First-principles data

CsAgTiTe3 (P21/m)
functional: r2SCAN+rVV10
volume: 31.9 Å3/atom

NaLiUBr6 (P-31c)
functional: r2SCAN+U
volume: 31.3 Å3/atom

Pd12AgBi3 (P4/mmm)
functional: r2SCAN meta-GGA
volume: 16.8 Å3/atom

Sm2Fe2O3Se2 (I4/mmm)
functional: r2SCAN meta-GGA
volume: 16.4 Å3/atom

Sc3CuAl (Cmcm)
functional: r2SCAN meta-GGA
volume: 19.8 Å3/atom

Y4CuBi (P21/m)
functional: r2SCAN meta-GGA
volume: 28.4 Å3/atom

ScZr2Rh (P4mm)
functional: r2SCAN meta-GGA
volume: 20.4 Å3/atom

Mg8Pd2In (C2/m)
functional: r2SCAN meta-GGA
volume: 21.2 Å3/atom

La3Sb2Se (Immm)
functional: r2SCAN+rVV10
volume: 32.6 Å3/atom

AgCr3O9 (C2221)
functional: r2SCAN+U
volume: 15.1 Å3/atom

ordered YPt2In0.5Al1.5 (P-4m2)
functional: r2SCAN meta-GGA
volume: 18.9 Å3/atom

Ba6AuZn2 (C2/m)
functional: r2SCAN meta-GGA
volume: 44.3 Å3/atom

Rb2LiErCl6 (Fm-3m)
functional: r2SCAN+rVV10
volume: 26.5 Å3/atom

PuHCl2 (R3m)
functional: r2SCAN+rVV10
volume: 20.9 Å3/atom

Ca2PdPtGe4 (Amm2)
functional: r2SCAN meta-GGA
volume: 19.3 Å3/atom

Sc2Co (I4/mcm)
functional: r2SCAN meta-GGA
volume: 18.7 Å3/atom
experiment: volume = 19.04 Å³/atom (diffraction)

Li2MgN2H2 (Pbcn)
functional: r2SCAN meta-GGA
volume: 9.0 Å3/atom

BaSr2CaZn (P4/mmm)
functional: r2SCAN meta-GGA
volume: 48.4 Å3/atom

LiMnNiGe (F-43m)
functional: r2SCAN meta-GGA
volume: 12.3 Å3/atom

C12H6Cl4 (C2/c)
functional: r2SCAN+rVV10
volume: 12.6 Å3/atom
experiment: volume = 13.50 Å³/atom (296 K, diffraction)

Rb2Cu2VTe4 (C222)
functional: r2SCAN+rVV10
volume: 29.8 Å3/atom

Mg8Cu2Au (C2/m)
functional: r2SCAN meta-GGA
volume: 18.9 Å3/atom

LiCoMnO4 (Imma)
functional: r2SCAN+U
volume: 9.3 Å3/atom

Ba2Ti6O11N2 (Cm)
functional: r2SCAN meta-GGA
volume: 12.8 Å3/atom

UZrS3 (Pnma)
functional: r2SCAN meta-GGA
volume: 20.4 Å3/atom

Cs2CdSn (Cmcm)
functional: r2SCAN meta-GGA
volume: 46.8 Å3/atom

Fe7Ga (I4/mmm)
functional: r2SCAN meta-GGA
volume: 11.9 Å3/atom

SrNiAu11 (C2/m)
functional: r2SCAN meta-GGA
volume: 18.8 Å3/atom

EuCu2Ge2 (I4/mmm)
functional: r2SCAN meta-GGA
volume: 17.7 Å3/atom

Sc2CrFe5B2 (P4212)
functional: r2SCAN meta-GGA
volume: 12.1 Å3/atom

ScZrAl2 (Pmma)
functional: r2SCAN meta-GGA
volume: 19.3 Å3/atom

Na3Eu2(BO3)3 (Amm2)
functional: r2SCAN meta-GGA
volume: 11.6 Å3/atom